DFT results

Within PET-OMat-S (machine-learned potential), MgYPd2 in No. 123 is found to have a volume of 19.1 Å³/atom. Within PBEsol, CdO in No. 225 is found to have a volume of 13.0 Å³/atom. In experiments on it, the volume is 12.95 Å³/atom (diffraction). Within HSE06, Ta2CoRu5 in No. 139 (6 GPa) is found to have a volume of 13.6 Å³/atom. Within r2SCAN, Sc6AlGaN2 in Fm-3m is found to have a volume of 16.9 Å³/atom.